Calculated properties

| Formula | Symmetry | System | Theory | Remark | Result | experiment |
|---|---|---|---|---|---|---|
| rutile VO2 | P42/mnm | - | r²SCAN | - | density of states N(E) averaged over approximately E_F ± 0.4 eV 0.467 states/eV per atom; spin polarisation near the Fermi level 99.59 %; maximum local spin moment 1.118 μB | - |
| LiMg | P-3m1 | 2 + 2 superlattice | GGA-PBE | - | density of states N(E) averaged over approximately E_F ± 0.4 eV 0.459 states/eV per atom | - |
| MoRu6W | P-6m2 | - | GGA-PBE | - | density of states N(E) averaged over approximately E_F ± 0.4 eV 0.984 states/eV per atom | - |
| Al | Fm-3m | - | vdW-DF-cx | - | density of states N(E) averaged over approximately E_F ± 0.4 eV 0.388 states/eV per atom; free-carrier plasma energy averaged over all directions 12.43 eV; directionally averaged resistivity–mean free path product 5.034 10⁻¹⁶ Ω m² | plasma energy = 12.3 eV (Drude fit to optical data), product of resistivity and mean free path = 7.6 10⁻¹⁶ Ω m² (single crystal, by Fuchs' model, residual resistivity against thickness) |
| face-centered cubic Li | - | - | GGA-PBEsol | - | density of states N(E) averaged over approximately E_F ± 0.4 eV 0.482 states/eV per atom | - |
| MnP-type PtSi | - | - | GGA-PBE | doubtful: the average over energy may be far from the value at the Fermi level itself, and can even change the other way | density of states N(E) averaged over approximately E_F ± 0.4 eV 0.238 states/eV per atom | - |
| MoWAl2N4 | P3m1 | 1 + 1 superlattice | r²SCAN | - | density of states N(E) averaged over approximately E_F ± 0.4 eV 0.576 states/eV per atom | - |
| TiNbSiGe | Pmm2 | - | r²SCAN | - | density of states N(E) averaged over approximately E_F ± 0.4 eV 0.540 states/eV per atom | - |